A sheet of PtS2 (+1% biaxial strain in its plane) was studied in DFT-PBE (remark: doubtful: the k-points may have missed a band edge, or a crossing of bands), where its me* equals 0.38 m₀.

Within DFT-PBEsol, InN2Sc [P4/mmm] (remark: doubtful) is found to have an average high-frequency dielectric constant of 11.08 and a polarization-averaged long-wavelength refractive index of 3.328.

Co3Cu3Ni2 [P-6m2] (keeping the Ni2Cu3Al3 lattice) was studied in DFT-PBE, where its net spin moment equals 0.82 μB per atom.

Within DFT-r2SCAN, InN7Sc6 [R-3m] (remark: doubtful: it includes the strain energy of another functional's geometry) is found to have a heat of formation of -1.88 eV per atom.

FeRuTe4 [P2/m] was studied in MACE-MPA-0 (machine-learned potential), where its Voigt–Reuss–Hill shear modulus equals 64.89 GPa, its E_Hill equals 157.6 GPa, its VRH Poisson's ratio equals 0.214, its polycrystalline longitudinal sound velocity equals 4.657 km/s, its transverse sound velocity vt of the polycrystalline aggregate equals 2.810 km/s and its ΘD (elastic) equals 327.8 K.

YGa2AlN4 [Pm] was studied in PET-OMAD-S (machine-learned potential), where its heat of formation equals -0.98 eV per atom.

In experiments on In0.5Ga0.5P (alloy), the band gap is 1.99 eV (13 K, direct). GaInP2 [Aem2] was studied in HSE06@PBE, where its theoretical band gap equals 1.93 eV.

Within DFT-PBEsol, CoFeMn2Ti2V2 [P4mm] is found to have a cell length a of 4.072 Å, a cell parameter along the c axis of 5.768 Å, a ρ of 7.333 g/cm3, an average nearest-neighbor distance of 2.470 Å, a shortest Co nearest-neighbour distance of 2.494 Å and a d_max from Co to its first coordination shell of 2.990 Å.

Within GFN1-xTB (tight binding), fluorite-type CoSi2 (remark: without LO-TO splitting) is found to have a maximum zone-center phonon frequency (no LO-TO splitting) of 337 cm-1.

Within DFT-PBEsol, a free-standing 2D crystal of H2MnO2 (ε_biax = +2% in plane) is found to have an ionization potential (IP) of 1.83 eV.

Au2CuSn3 [C2/m] (under uniaxial strain of -2% in the [010] direction) was studied in DFT-PBEsol, where its density of states N(E) averaged over approximately EF ± 0.4 eV equals 0.358 states/eV per atom and its uniaxial normal stress (compression negative) equals -0.829 GPa.

Within revTPSS, As4Ga3In2P [R3m] is found to have a theoretical band gap of 0.15 eV.

Within SevenNet-0 (machine-learned potential), CdGa4O8Zn [C2/m] (-0.5% equibiaxial strain in (001)) is found to have an E(ε) − E(0) of 0.522 meV/atom and a direction-averaged in-plane stress σip (positive for tension) of -1.484 GPa.

AsBInP [P2221] was studied in DFT (LDA), where its mean atomic volume equals 18.4 Å3/atom.

When unstrained Te (P3121) is measured, the band gap is 0.34 eV (298 K). t-Te (under uniaxial strain of -0.8% in the [11-20] direction) was studied in DFT-r2SCAN (remark: doubtful: the gap is so narrow that the bands may be crossed or inverted), where its theoretical minimum direct band gap equals 0.120 eV.

Measurements on unstrained Li13Sn5 (P-3m1) find a volume of 18.20 Å³/atom (diffraction). Li13Sn5 [P-3m1] (under uniaxial strain of -1.6% in the [1-100] direction) was studied in DFT-PBEsol, where its mean atomic volume equals 17.3 Å3/atom.